cubic perovskite strontium ferrate(IV) [Pm-3m] by revPBE => electronic DOS in a window of about ±0.2 eV centered on the Fermi energy 0.224 states/eV per atom, spin polarisation near the Fermi level -28.60 %, maximum atom-resolved spin moment 2.814 μ_B; vs observed: ordered moment 2.96 μB (cubic perovskite, single crystal, for Fe, 2 K, single-crystal neutron diffraction)
Ca2PbSnF8 [P4mm] by LDA => calculated lowest direct band-gap energy E_dir 3.297 eV
ordered W0.5Mo1.5N [Imm2], +3% (001) biaxial strain by PET-OMat-S (machine-learned potential) => strain energy per atom 30.26 meV atom⁻¹, average in-plane stress (tensile positive) 10.75 GPa
InGaSe2 [I222], +3.6% biaxial strain in the (001) plane, other dimensions held by PBEsol => calculated band gap 0.00 eV
Ge3BrI5 [P3m1] by rVV10 => G_H 9.61 GPa, VRH Young's modulus 24.87 GPa, C11 39.98 GPa, C12 14.11 GPa, C13 11.72 GPa
ScCu2 [I4/mmm] by PBEsol => heat of formation -0.25 eV atom⁻¹
ordered Mo0.5W0.5Te2 [P-6m2] by rVV10 => theoretical density 8.222 g cm⁻³, average nearest-neighbour interatomic distance 2.767 Å, lattice constant a 3.598 Å, lattice parameter c 14.24 Å, average distance from the W site to its 6 nearest neighbors 2.769 Å
CoTiO3 [R-3], +3% biaxial strain in the (10-10) plane, other dimensions held by PBE => maximum atom-resolved spin moment 2.479 μ_B, strain energy per atom 20.71 meV atom⁻¹, average in-plane stress (tensile positive) 9.941 GPa; vs observed: CoTiO3 (R-3): ordered moment 3.08 μB (for Co, at 1.5 K, by neutron diffraction, on a powder)
InScSi2O7 [C2] by PBE (remark: doubtful: it includes the strain energy of another functional's geometry) => heat of formation -2.67 eV atom⁻¹
ordered In0.5Ga0.5P [Pmn2_1], -2.25% (001) biaxial strain by PBE => lattice constant a 3.953 Å, lattice constant b 7.944 Å, lattice parameter c 5.845 Å, theoretical density 4.460 g cm⁻³, average nearest-neighbour interatomic distance 2.410 Å, d_min(In–first shell) 2.532 Å
CdTe5 [Pmna], ε_[010] = +0.5%, uniaxial by PBE+D3(BJ) => lattice constant a 7.875 Å, lattice constant b 6.148 Å, lattice parameter c 7.657 Å, theoretical density 6.722 g cm⁻³, average nearest-neighbour interatomic distance 3.013 Å, d_min(Cd–first shell) 3.074 Å
BaMnSb2 [I4/mmm], ε_[110] = +1.5%, uniaxial by MACE-MPA-0 (machine-learned potential) => average volume per atom 31.0 Å3/atom; vs observed: unstrained BaMnSb2 (I4/mmm): volume 31.22 Å³/atom (diffraction)
wurtzite GaN [P63mc], at 2.5 GPa by PBE0@PBE => calculated lowest direct band-gap energy E_dir 3.692 eV; vs observed: GaN (2H, P63mc) at ambient pressure: band gap 3.39 eV (300 K)
Ba2SnTiO6 [P4/mmm], +1% biaxial (110) strain at constant perpendicular cell length by PBE => electron effective mass m* 0.28 m₀
MnP-type nickel monosilicide [Pnma], -1.2% (001) biaxial strain by PBEsol => average volume per atom 11.7 Å3/atom; vs observed: unstrained NiSi (Pnma): volume 12.15 Å³/atom (diffraction)
rutile tin dioxide [P4_2/mnm], -0.8% (001) biaxial strain by revTPSS => average volume per atom 12.2 Å3/atom; vs observed: unstrained SnO2 (P42/mnm): volume 11.92 Å³/atom (diffraction)
In2SeS [Pm], +2.4% biaxial strain in the (001) plane, other dimensions held by PBE+D3(BJ) => strain energy per atom 8.528 meV atom⁻¹, average in-plane stress (tensile positive) 1.978 GPa
MgFeO2 [Pmmm], +0.5% (001) biaxial strain by LDA => calculated band gap 0.00 eV
CdAl2Se2Te2 [C2], -3% (001) biaxial strain by PBEsol => electron effective mass m* 0.20 m₀
AlMo [Cmmm] by r2SCAN => electronic DOS in a window of about ±0.2 eV centered on the Fermi energy 0.404 states/eV per atom
cubic BaMoO3, +2% (110) biaxial strain by PBEsol => lowest zone-center optical phonon frequency (negative if imaginary) 118.2 1/cm
rhodium(III) oxide (Rh2O3) [R-3c], +1.6% (0001) biaxial strain by PBE => (0001) out-of-plane strain -1.925 %
Mo4SSe7 [P3m1], -0.8% biaxial strain in the (0001) plane by PBE+D3(BJ) => average volume per atom 19.2 Å3/atom
wurtzite InAs [P63mc] by PBE => theoretical density 5.345 g cm⁻³, average nearest-neighbour interatomic distance 2.673 Å, lattice constant a 4.359 Å, lattice parameter c 7.163 Å, average distance from the As site to its 4 nearest neighbors 2.675 Å; vs observed: a = 4.274 Å (wurtzite); InAs (zincblende, F-43m): density 5.67 g/cm³ (300 K)